HSE06 run on epsilon-diindium trisulfide, point defect Te_{S}, substitution level 1/24 finished: computed largest energy gap near the Fermi level = 1.147 eV, computed highest occupied to lowest unoccupied eigenvalue gap = 1.147 eV [experiment: undoped In2S3 (beta, tetragonal, I41/amd): band gap 2.0 eV (single crystal, optical absorption)]